{"compound": "double perovskite Sr2MnMoO6", "space_group": "P21/c", "measured": "ordered moment 4.17 μB (for Mn, 1.8 K, neutron powder diffraction)", "method": "r²SCAN", "largest atomic magnetic moment [μB]": 4.01, "magnetisation μ0M [T]": 0.00, "energy of the lowest non-ferromagnetic order relative to the ferromagnetic state [meV per magnetic atom]": -36}
{"compound": "hexagonal Sc3Ga", "space_group": "P63/mmc", "method": "GGA-PBEsol", "remark": "the magnetic order is undecided", "largest atomic magnetic moment [μB]": 0.23, "magnetisation μ0M [T]": 0.14, "unsigned degree of spin polarisation at EF [%]": 27, "energy of the lowest non-ferromagnetic order relative to the ferromagnetic state [meV per magnetic atom]": 3}